Simulation summary

| compound | space group | case | method | remark | result | expt. |
|---|---|---|---|---|---|---|
| orthorhombic MgNi2O4 (magnesium nickel oxide) | Cmcm | cell parameters taken from MgTi2O4 | DFT (PBEsol) | - | near-Fermi-level density of states (DOS, window half-width ≈ 0.4 eV) 0.447 states/eV per atom; spin polarisation in the vicinity of the Fermi level 19.53 %; maximum local spin moment 0.754 μ_B | - |
| tetragonal intermetallic YLuBi2 | P4/mmm | cell parameters taken from YUBi2 | DFT (PBEsol) | without LO-TO splitting | highest Γ-point phonon frequency 152 cm⁻¹ | - |
| tetragonal intermetallic Fe6CoAl | P4/mmm | - | DFT (PBEsol) | - | near-Fermi-level density of states (DOS, window half-width ≈ 0.2 eV) 0.754 states/eV per atom; spin polarisation in the vicinity of the Fermi level -22.37 %; maximum local spin moment 2.292 μ_B; MAE per atom (> 0 for easy axis) 0.008 meV per atom; Ku 0.121 MJ/m³; local orbital moment on the most magnetic species 0.053 μ_B | - |
| rhombohedral GeP | R-3m | - | rev-vdW-DF2 | - | near-Fermi-level density of states (DOS, window half-width ≈ 0.2 eV) 0.075 states/eV per atom; VRH shear modulus G 30.28 GPa; Young's modulus (Voigt–Reuss–Hill average) 73.00 GPa; second-order elastic constant C11 138.2 GPa; second-order elastic constant C12 33.13 GPa; second-order elastic constant C13 11.74 GPa | - |
| orthorhombic CaV2S4 (calcium vanadium sulfide) | Pnma | - | DFT (PBEsol) | - | formation energy from the elements -1.3 eV/atom | - |
| tetragonal Fe2Ni9Ge (iron nickel germanide) | P4/mmm | - | MACE-MPA-0 (machine-learned potential) | - | wavenumber of the lowest-lying optical phonon at the Brillouin zone centre (negative if imaginary) 102.9 cm⁻¹ | - |
| tetragonal intermetallic MgHfPtZn | P42/mmc | biaxially strained by +1.2% in the (001) plane | DFT (PBEsol) | - | volume 17 Å³ per atom | - |
| hexagonal Cu2Ge3 (copper germanide) | P63/mmc | - | HSEsol | - | near-Fermi-level density of states (DOS, window half-width ≈ 0.2 eV) 0.304 states/eV per atom | - |
| tetragonal Pb2HfSnO6 (lead hafnium tin oxide) | P4/mmm | - | r2SCAN meta-GGA | - | volume 14 Å³ per atom | - |
| tetragonal Rb2LiAuH6 (rubidium lithium gold hydride) | I4/mmm | +1% [100] uniaxial strain, lateral dimensions fixed | DFT (PBEsol) | - | strain energy Es 0.064 meV per atom; uniaxial stress (tension positive) 0.318 GPa | - |
| monoclinic intermetallic La4CuPdSn8 | Cm | - | SOGGA | doubtful: it includes the strain energy of another functional's geometry | formation energy from the elements -0.7 eV/atom | - |
| orthorhombic CsNa2P (cesium sodium phosphide) | Pmmn | - | PET-OMat-S (machine-learned potential) | - | bulk modulus 14 GPa | - |
| monoclinic BiBaO3 | C2/m | - | PET-OMat-S (machine-learned potential) | - | volume 17 Å³ per atom | volume = 16.51 Å³/atom (diffraction) |
| CuGaClBr3 | P1 | - | DFT (PBEsol) | - | volume 28 Å³ per atom | - |
| cubic Sn3P4 (tin phosphide) | P-43m | biaxially strained by +1.6% in the (111) plane | PET-OMAD-S+D3(BJ) (machine-learned potential) | - | strain energy Es 3.591 meV per atom; direction-averaged in-plane stress σip (positive for tension) 1.528 GPa | - |
| trigonal intermetallic Ni5Cu3In4 | P3m1 | at 8 GPa | DFT (PBEsol) | - | near-Fermi-level density of states (DOS, window half-width ≈ 0.4 eV) 0.518 states/eV per atom | - |
| CS2 | P42/mnm | - | PET-MAD-S 1.6+D3(BJ) (machine-learned potential) | doubtful: it relaxed to a cell whose proportions differ from the given one's by over 8% | bulk modulus 4 GPa | - |
| tetragonal CuCr2S4 (copper chromium sulfide) | I41/amd | biaxially strained by -2% in the (001) plane | SevenNet-0 (machine-learned potential) | - | volume 17 Å³ per atom | unstrained CuCr2S4 (Fd-3m): volume = 16.86 Å³/atom (diffraction) |
| orthorhombic intermetallic LaMg5Ga2 | Immm | - | r2SCAN meta-GGA | doubtful: it includes the strain energy of another functional's geometry | formation energy from the elements -0.3 eV/atom | - |
| hexagonal intermetallic LaCdGa | P63/mmc | - | r2SCAN meta-GGA | - | volume 26 Å³ per atom | - |
| rhombohedral Cd3HgZn4Te8 (cadmium mercury zinc telluride) | R3m | - | r2SCAN meta-GGA | - | volume 32 Å³ per atom | - |
| monoclinic SiSeS | P2/m | - | r2SCAN meta-GGA | - | crystallographic density Dx 4.018 g/cm³; average nearest-neighbor distance ⟨dNN⟩ 2.311 Å; unit-cell parameter a 5.585 Å; unit cell dimension b 3.393 Å; unit-cell parameter c 6.077 Å; cell angle beta (conventional cell) 92.97 degrees | SiSeS (phase not stated): density = 2.67 g/cm³ (orthorhombic, shock-synthesised, X-ray density) |
| tetragonal GeSiO4 | I41md | - | rigid-ion Morse (force field) | - | volume 9 Å³ per atom | - |
| LaNiO6Br | P312 | - | mBEEF | not the ground state | net spin moment 0.2 Bohr magnetons per atom | - |